Computed values

Task: estimate the revPBE result for Al2Cu (space group P-3m1).
Answer: volume 15 Å³ per atom
Measurements on Al2Cu (I4/mcm) find a volume of 14.96 Å³/atom (diffraction).

Q: What does r²SCAN+D3(BJ) give for InB7P8 (space group Pmm2) (at 3 GPa)?
A: The lattice constant a is 3.243 Å, the lattice constant b is 6.707 Å, the lattice constant c is 11.63 Å, the density is 2.877 g/cm³, the mean distance to the nearest neighbour is 1.867 Å and the shortest distance from B to its first shell of neighbours is 1.761 Å.